{"formula": "SnVSe4", "sg": "P-3m1", "case": "-3.6% biaxial strain parallel to (0001), zero out-of-plane strain", "xc": "PBE+D3(BJ)", "mean distance to the nearest neighbour [Å]": 2.578, "shortest distance from Se to its first shell of neighbours [Å]": 2.512, "longest distance from Se to its first shell of neighbours [Å]": 2.644}
{"formula": "niobium metal", "xc": "MEAM (force field)", "shear modulus (Hill average) [GPa]": 31.96, "Young's modulus (Hill average) [GPa]": 90.32, "elastic constant C11 [GPa]": 243.1, "elastic constant C12 [GPa]": 138.2, "elastic constant C44 [GPa]": 22.66, "Poisson's ratio (Hill average)": 0.413, "measured": "shear modulus 38 GPa (bcc), Young's modulus 105 GPa (293 K, isotropic aggregate), C11 247 GPa (single crystal, 300 K), C12 134 GPa (single crystal, 300 K), C44 28.7 GPa (bcc, 298 K), Poisson's ratio 0.38 (annealed)"}
{"formula": "TaWAs2Cl2", "sg": "P-6m2", "case": "at 8 GPa", "xc": "r2SCAN+D3(BJ)", "volume [Å³/atom]": 17}
{"formula": "selenium monosulfide", "sg": "P2", "case": "under 4.5 GPa", "xc": "PBE+D3(BJ)", "calculated smallest direct gap [eV]": 0.370}
{"formula": "CdHgSSe", "sg": "R3m", "case": "+2.4% uniaxial strain along [0001]", "xc": "PET-OMAD-S (machine-learned potential)", "lowest optical phonon at the zone centre (negative if imaginary) [cm⁻¹]": 27.15}
{"formula": "wurtzite GaP", "sg": "P63mc", "xc": "GGA-PBE", "lowest optical phonon at the zone centre (negative if imaginary) [cm⁻¹]": 74.63}
{"formula": "Ga2InAs2Sb", "sg": "P3m1", "xc": "GGA-PBEsol", "remark": "doubtful", "density of states within about 0.2 eV of the Fermi level [states/eV per atom]": 0.026}
{"formula": "B2 GaIr", "case": "with the lattice vectors of IrAl", "xc": "GGA-PBE", "remark": "doubtful: differences from other cells or methods may come from unequal k-meshes, smearings or other settings", "bulk modulus [GPa]": 267}
{"formula": "TaPtSe4", "sg": "P2/m", "xc": "LDA", "density of states within about 0.2 eV of the Fermi level [states/eV per atom]": 0.552}
{"formula": "GaInNAs", "sg": "Pmm2", "xc": "optB88-vdW", "density of states at the Fermi level [states/eV per atom]": 0.252, "mean Fermi velocity [10⁵ m/s]": 5.023}
{"formula": "CSi2", "sg": "Imma", "xc": "PBE+SOC", "calculated band gap [eV]": 0.0}
{"formula": "AlIn2AsSb2", "sg": "C2/m", "xc": "r²SCAN", "density of states within about 0.4 eV of the Fermi level [states/eV per atom]": 0.306}